DFT-LDA gives A15 Mo3Ge [Pm-3n] a formation energy of -0.22 eV/atom. When it is measured, the formation enthalpy is -21 kJ/mol, or -0.0544 eV/atom.

GGA-PBEsol predicts that D022 Al3Nb has a density of 4.609 g/cm³, a mean distance to the nearest neighbour of 2.704 Å, a lattice constant a of 3.823 Å, a lattice constant c of 8.569 Å and a mean distance from the Nb site to its 12 nearest neighbours of 2.815 Å. In experiments on it, a = 3.845, c = 8.601 Å (D0_22). In experiments on Al3Nb (DO22, I4/mmm), the density is 4.5 g/cm³ (approximate).

PET-OMat-S (machine-learned potential) gives NiAs-type MgS [P6_3/mmc, No. 194] (remark: without LO-TO splitting) a highest zone-center phonon frequency of 400 cm-1. When MgS (Fm-3m) is measured, the highest zone-centre phonon is 240 cm⁻¹ (infrared spectroscopy).

GGA-PBEsol predicts that Nb2MoN3 [P-6m2, No. 187] has a density of 8.615 g/cm³, a mean distance to the nearest neighbour of 2.192 Å, a lattice constant a of 2.912 Å, a lattice constant c of 8.500 Å and a mean distance from the Mo site to its 6 nearest neighbours of 2.175 Å.

GGA-PBEsol predicts that beta-cristobalite SiO2 [I-42d, No. 122] ((001)-plane biaxial strain: +2%, cell clamped out of plane) has a mean distance to the nearest neighbour of 1.620 Å, a shortest distance from O to its first shell of neighbours of 1.620 Å and a longest distance from O to its first shell of neighbours of 1.620 Å.

rev-vdW-DF2 gives Cd3Pd2 [P-3m1, No. 164] (at the lattice parameters of Pd2In3) a calculated band gap of 0.00 eV.

r2SCAN meta-GGA gives Zr2HfC2N [P3m1, No. 156] a lowest optical phonon at the zone centre (negative if imaginary) of 114.7 cm⁻¹.

PET-MAD-S 1.6 (machine-learned potential) predicts that AlBPSb [P3m1] (remark: without LO-TO splitting) has a highest zone-center phonon frequency of 657 cm-1.

PET-OMAD-S (machine-learned potential) gives zinc-blende GaP [F-43m] (-1.6% biaxial strain in the (001) plane) an energy relative to the unstrained cell of 4.111 meV/atom and a mean in-plane stress, positive in tension of -2.057 GPa.

GW (G0W0@PBE) gives antifluorite Rb2S [Fm-3m] (at 6 GPa) a calculated smallest direct gap of 4.744 eV.

r2SCAN meta-GGA predicts that Al5Nb3 [P4/mmm, No. 123] has a density of states within about 0.2 eV of the Fermi level of 0.438 states/eV per atom, a shear modulus (Hill average) of 68.67 GPa, a Young's modulus (Hill average) of 177.5 GPa, an elastic constant C11 of 190.8 GPa, an elastic constant C12 of 154.0 GPa and an elastic constant C13 of 95.58 GPa.

PET-MAD-S 1.6 (machine-learned potential) gives tetragonal MgF2 (+2% uniaxial strain parallel to [001]) a mean lattice thermal conductivity at 300 K of 20.14 W/(m K), a lattice thermal conductivity across the c axis at 300 K of 17.13 W/(m K), a lattice thermal conductivity along the c axis at 300 K of 26.16 W/(m K) and a mean lattice thermal conductivity at 300 K with a single isotope of each element of 20.46 W/(m K). Experimentally, unstrained MgF2 (P42/mnm) has a thermal conductivity of 14.6 W/(m K) (polycrystal, Irtran 1) and a thermal conductivity of 21 W/(m K) (single crystal, in the basal plane). Experimentally, unstrained MgF2 (rutile, P42/mnm) has a thermal conductivity of 21 W/(m K) (single crystal, along c, 300 K).